Computed values

| Crystal | Symmetry | Case | Theory | Result | experiment |
|---|---|---|---|---|---|
| BaMg2Ge2 | Fmmm | - | LDA | electronic DOS in a window of about ±0.4 eV centered on the Fermi energy 0.346 states/eV per atom | - |
| CdZn4SeTe4 | R3m | +2.4% biaxial strain in the (10-10) plane, other dimensions held | HISS | calculated minimum direct energy gap 1.425 eV; strain energy per atom 11.94 meV atom⁻¹; mean biaxial stress (tension positive) 2.653 GPa | - |
| ditantalum carbide | Pnnm | - | r²SCAN | atomic volume 13.8 Å^3/atom | Ta2C (P-3m1): volume 13.77 Å³/atom (293 K, diffraction) |
| NaSr2LaSe4 | P2/m | - | HSE06 | calculated band-gap energy 2.28 eV | - |